PtGe2 (Pnnm)
functional: vdW-DF-cx
D(E) averaged from about 0.4 eV below to about 0.4 eV above EF: 0.386 states/eV per atom

orthorhombic PdSn (Pnma), (100) surface, 9.3 Å slab
functional: DFT (PBE)
average nearest-neighbour interatomic distance: 2.705 angstrom
slab thickness between the outermost nuclei: 8.351 angstrom
shortest interatomic contact: 2.659 angstrom

trigonal Al4As3Sb (P3m1), neutral As monovacancy (site 3 of 3), simulation box of 32 atoms
functional: HSE06+D3(BJ)
remark: doubtful
net magnetic moment of the simulation cell (spin only): 0.500 Bohr magnetons
highest spin moment of any atom: 0.054 Bohr magnetons

Ta (Im-3m), (110) surface, 9.3 Å film
functional: WC
workfunction: 4.9 eV
measured: work function = 4.8 eV (bcc, single crystal, (110) face, thermionic emission)

2H-WS2, freestanding sheet, 2-layer
functional: DFT-LDA
E_vac − E_VBM: 5.4 eV
measured: WS2 (R3m): ionisation energy = 5.74 eV (film, 1 layer)

rhombohedral SbAsI6 (R3), freestanding sheet, 2-layer
functional: PBE0@PBE
calculated VBM–CBM gap: 3.4 eV

orthorhombic BaLaAuSi3 (Amm2)
functional: r2SCAN meta-GGA
lattice parameter a: 4.283 angstrom
cell length b: 9.318 angstrom
unit-cell edge length c: 14.65 angstrom

tetragonal Ba3SrAl2Nb2O12 (I4mm)
functional: r2SCAN meta-GGA
Sr2AlNbO6–Ba2AlNbO6 mixing energy (P4/mmm endmembers as reference): 2.675 meV atom⁻¹

cubic CdSe (F-43m), (110) surface, 6.6 Å slab
functional: HSE06@PBE
calculated VBM–CBM gap: 2.2 eV
measured: bulk CdSe (zincblende, F-43m): band gap = 1.7 eV (300 K)

In4TeSeS2 (Cm)
functional: SevenNet-l3i5+D3(BJ) (machine-learned potential)
remark: without LO-TO splitting
highest Γ-point phonon frequency: 268 cm⁻¹

trigonal InGa5N6 (P3m1)
functional: HSE06+D3(BJ)
calculated largest gap near EF: 2.114 eV
calculated E_LUMO − E_HOMO: 2.114 eV

MgZnO2 (Pm), Sb substituting for Mg (site 3 of 3), 1 in 6
functional: r2SCAN meta-GGA
ΔE_sub: 6.2 eV

trigonal Y3Si2I (P-3m1)
functional: DFT (PBE)
calculated VBM–CBM gap: 0.0 eV

trigonal Si3H (P-3m1), freestanding sheet, 2-layer
functional: LAK
E_vac − E_VBM: 4.9 eV

Al5InN6 (P31m), (10-10) surface, 14.4 Å film
functional: DFT-LDA
EA: 3.8 eV

rhombohedral ScAl3O6 (R3)
functional: SevenNet-l3i5 (machine-learned potential)
volume per atom: 9 Å³/atom

fcc Ni
functional: r2SCAN meta-GGA
DOS(EF): 1.193 states/eV per atom
average vF: 3.686 10⁵ m/s
spin polarisation in the vicinity of the Fermi level: -76.87 %
highest spin moment of any atom: 0.787 Bohr magnetons
measured: ordered moment = 0.6 μB (fcc, for Ni, 0 K, neutron diffraction)

hexagonal LaIBr (P-6m2), neutral I monovacancy, 24-atom cell, μi = μi(pure element)
functional: PBE+D3(BJ)
E_form: 3.6 eV

trigonal PtCuAl3 (P3m1), neutral Pt monovacancy, +2% biaxial (0001) strain, 45-atom supercell, elemental reference states
functional: r2SCAN meta-GGA
remark: doubtful: it includes the strain energy of another functional's geometry
E_form: 3.6 eV

orthorhombic GeSiC (Imm2), (010) surface, 6.8 Å slab
functional: DFT (PBEsol)
workfunction: 4.7 eV

CaY2Te2Se2 (P2/m)
functional: DFT (PBEsol)
ΔEf: -1.7 eV atom⁻¹

Al3InSe4 (P1)
functional: DFT (PBEsol)
remark: doubtful: it includes the strain energy of another functional's geometry
InSe–AlSe mixing energy (C2/m endmembers as reference): 1.186 meV atom⁻¹

Fe2TeSO8F2 (C2)
functional: r2SCAN+rVV10
highest spin moment of any atom: 3.922 Bohr magnetons

rhombohedral MgCd3ZnTe5 (R3m), (11-20) surface, 9.0 Å slab
functional: PBEsol+D3(BJ)
remark: doubtful: it includes the strain energy of another functional's geometry
surface energy σ: 0.5 J m⁻²

Pd3Pt5Se8 (P1)
functional: DFT (PBEsol)
ρ: 10.24 g cm⁻³
average nearest-neighbour interatomic distance: 2.429 angstrom
lattice parameter a: 6.714 angstrom
cell length b: 6.718 angstrom
unit-cell edge length c: 6.924 angstrom
average distance from Pd to its 4 nearest neighbors: 2.452 angstrom

SiGeO4 (Cmmm), (100) surface, 9.2 Å film
functional: HSE06@PBE
E_vac − E_VBM: 9.2 eV

monoclinic IrCS4 (P21/c), (010) surface, 8.5 Å slab
functional: DFT (PBEsol)
D(E) averaged from about 0.2 eV below to about 0.2 eV above EF: 0.324 states/eV per atom

rock-salt MgO, (001) surface, 8.5 Å slab
functional: DFT (PBE)
average nearest-neighbour interatomic distance: 2.117 angstrom
slab thickness between the outermost nuclei: 6.434 angstrom
shortest interatomic contact: 2.108 angstrom

hexagonal IrCu (P-6m2), (11-20) surface, 8.0 Å slab
functional: DFT (PBEsol)
workfunction: 4.7 eV

monoclinic BaSrF2I2 (P21/m), (010) surface, 6.8 Å slab
functional: DFT (PBE)
calculated VBM–CBM gap: 4.1 eV

monoclinic BiSb3SeTe5 (Cm), I-for-Se substitution, 1 of 4 replaced
functional: revPBE+D3(BJ)
ΔE_sub: 0.5 eV

rhombohedral CsCrS2 (R-3m)
functional: DFT (PBEsol)
magnetic moment per atom: 0.8 Bohr magnetons per atom